Simulation summary

| Crystal | Space group | System | Method | Remark | Result | measured |
|---|---|---|---|---|---|---|
| V₂MoFe | Fm3̄m | - | HISS | - | electronic DOS in a window of about ±0.2 eV centered on the Fermi energy 0.221 states/eV per atom; modulus of rigidity (Hill average) 139.7 GPa; Hill-averaged Young's modulus 353.6 GPa; elastic stiffness c11 517.0 GPa; elastic stiffness c12 118.2 GPa; elastic stiffness c44 109.7 GPa | - |
| TaIr₂Cu | I4/mmm | - | HSE06 hybrid DFT | - | compression modulus 286 GPa | - |
| LaNi₂As₂ | I4/mmm | (001) biaxial strain, ε = -1.5% | WC | - | electronic DOS in a window of about ±0.2 eV centered on the Fermi energy 0.589 states/eV per atom | - |
| BaAu₂P₂ | P2₁/m | - | PET-OMat-S (machine-learned potential) | - | formation enthalpy -0.50 eV per atom | - |
| CdZn₂Se₂S | Cc | - | r2SCAN meta-GGA | - | electron effective mass m* 0.13 m_e | - |
| CsNO₃ | Pmmn | (100) biaxial strain, ε = -1% | HSE06+BSE | - | ground-state direct-exciton binding energy 4.080 eV | - |
| GaAlAsSb | Pmc21 | - | ωB97X | - | calculated smallest direct gap 5.198 eV | - |
| ZnCd2Al3Bi3Te3 | Cm | - | SevenNet-0 (machine-learned potential) | - | formation enthalpy -0.20 eV per atom | - |
| SC16 GaAs | Pa-3 | +2% uniaxial strain along [001] | r2SCAN meta-GGA | without LO-TO splitting | maximum zone-center phonon frequency (no LO-TO splitting) 252 cm^-1 | unstrained GaAs (F-43m): highest zone-centre phonon = 268.2 cm⁻¹ (far-infrared ellipsometry) |
| AuBiW₂O₈ | P1̄ | - | HSEsol | - | electron effective mass m* 1.07 m_e | - |
| Mg₂PbO₄ | Fd3̄m | - | DFT (PBEsol) | - | compression modulus 135 GPa | - |
| ordered Mg₀.₇₅Zn₀.₂₅Se | Amm2 | (010) biaxial strain, ε = +2% | DD-r²SCANH | - | calculated smallest direct gap 3.802 eV | - |